Calculated properties

formula, symmetry, system, functional, remark, result, lab value
monoclinic CuGaW2O8 (copper gallium tungsten oxide), "P2, No. 3", -, DFT (PBE), -, volume per atom 11 Å^3/atom, -
rhombohedral SbCl3, "R-3, No. 148", at 1 GPa, r2SCAN+D3(BJ), -, volume per atom 30 Å^3/atom, -
WVSi2, Pmm2, -, DFT (PBE), -, DOS near EF (about ±0.2 eV) 0.634 states/eV per atom, -
orthorhombic ordered Ta0.5Nb0.5P, "Pmc21, No. 26", -, PET-OMat-S (machine-learned potential), without LO-TO splitting, highest phonon wavenumber at q = 0 (without LO–TO splitting) 422 cm^-1, -
MoTa2VO8, Cm, "+1% biaxial strain in the (001) plane, other dimensions held", DFT (PBE), -, mean nearest-neighbour distance 1.933 Å; shortest Mo–neighbor distance in the first coordination shell 1.777 Å; longest center-to-vertex distance in the Mo coordination polyhedron 1.777 Å, -
monoclinic ScRh6C2S2, "Pm, No. 6", +1% biaxial strain in the (100) plane, DFT (PBE), -, DOS near EF (about ±0.4 eV) 0.631 states/eV per atom; strain energy 1.369 meV per atom; average in-plane stress (σxx + σyy)/2 (tensile > 0) 1.388 GPa, -
tetragonal SmMn2Si2 (samarium manganese silicide), "I4/mmm, No. 139", -1% biaxial strain in the (001) plane, DFT (PBEsol), -, magnetic moment 1.8 μB/atom, -
TiZrS4, P3m1, "+1.5% uniaxial strain along [11-20], other dimensions held", PET-MAD-S 1.6+D3(BJ) (machine-learned potential), -, softest optical mode frequency at q = 0 (negative if unstable) 22.28 cm^-1, -
orthorhombic Ga5P2As2Sb, "Imm2, No. 44", on the lattice of Al5P2As2Sb, DFT (PBEsol), -, mean nearest-neighbour distance 2.445 Å; ⟨d⟩ from the Ga site to its 4 NNs 2.464 Å, -
TiVO4 (titanium vanadium oxide), -, "two-dimensional structure, +0.75% uniaxial strain in its plane, at right angles to a shortest lattice vector", DFT (PBEsol), -, work function Φ 6.2 eV, -
GeSe, -, "two-dimensional structure, -0.8% uniaxial strain in its plane, at right angles to a shortest lattice vector", DFT (PBE), -, "strain energy 0.372 meV per atom; σ2D (uniaxial, tensile positive) -0.260 N/m", -
orthorhombic InGaPSb, "Pmm2, No. 25", -, DFT (PBE), -, θD from the mean sound velocity 261.4 K, -
rhombohedral Cs2CdSeSO6, "R3m, No. 160", at 4.5 GPa, DFT (r2SCAN), -, length of lattice vector a 5.665 Å; c lattice constant 19.94 Å; theoretical density 5.261 g/cm³; mean nearest-neighbour distance 1.938 Å; shortest S–neighbor distance in the first coordination shell 1.535 Å; longest center-to-vertex distance in the S coordination polyhedron 1.535 Å, -
orthorhombic LiAlHf2O6 (lithium aluminum hafnium oxide), "Pmm2, No. 25", on the lattice of LiAlTi2O6, DFT (r2SCAN), -, computed Eg^dir 3.673 eV, -
tetragonal intermetallic TiNi, "P4/nmm, No. 129", at 7.5 GPa, EAM (force field), doubtful: it relaxed to a cell whose proportions differ from the given one's by over 8%, volume per atom 13 Å^3/atom, TiNi (P21/m) at ambient pressure: volume = 13.70 Å³/atom (diffraction)
rhombohedral MgGePAs, "R3m, No. 160", -, PET-OMAD-S (machine-learned potential), -, elastic constant C11 54.46 GPa; elastic constant C12 54.88 GPa; elastic constant C13 41.15 GPa; elastic constant C33 100.4 GPa; elastic constant C44 20.27 GPa, -